First-principles data

Q: What does r2SCAN+rVV10 give for As1 Rb1 S6 [Pc]?
A: The heat of formation is -0.4 eV per atom.

Q: What does r2SCAN+U give for K3Mn2HfO6 [C2]?
A: The elastic shear modulus is 54 GPa and the modulus of elasticity in tension is 137 GPa.

Task: estimate the DFT-PBEsol result for v_Cu⁰ in Au3 Cu1 Th2 [P6/mmm].
Answer: change in net magnetic moment per vacancy 0.00 Bohr magnetons

Q: What does r2SCAN+rVV10 give for CdGeI4 [P-3m1]?
A: The magnetization M is 0.0 μB per atom.

Q: What does r2SCAN+rVV10 give for BaIr4Sb12 [Im-3]?
A: The elastic shear modulus is 48 GPa and the modulus of elasticity in tension is 124 GPa.

Task: estimate the DFT-r2SCAN result for Hf12 K6 N17 [P2/m].
Answer: magnetization M 0.0 μB per atom

Q: What does DFT-r2SCAN give for Pt1 Si4 W1 (101) [Cmce]?
A: The E_surf is 1.1 J/m2.

Task: estimate the DFT-PBEsol result for Cu2 Si2 Sr1 [I4/mmm].
Answer: volume 17 Å^3/atom
When it is measured, the volume is 17.64 Å³/atom (diffraction).

Q: What does r2SCAN+D4 give for Al1 Cu1 H2 O3 [P21]?
A: The B_0 is 124 GPa.

Q: What does r2SCAN+rVV10 give for the (010) surface of NbTe2Se2 [C2/c]?
A: The electron work function is 4.0 eV.

Q: What does DFT-r2SCAN give for NaLiLa4Co2O12 [P21/c]?
A: The max. atomic moment is 1.40 Bohr magnetons, the magnetization is 0.20 T and the FM stabilisation energy against the most favourable competing order is 5 meV per magnetic atom.

Q: What does HSE06 (on a learned potential's structures, which DFT didn't relax again where its forces were small, with any size correction from that potential's own relaxations, and in HSE06's lattice) give for Cr1 Ga1 O3 [R3c] (ion: O, by: vacancy, directions: 1) (remark: here with no correction for the supercell's size)?
A: The HSE06 migration energy for vacancy-mediated O diffusion along the most favorable pathway is 1.28 eV.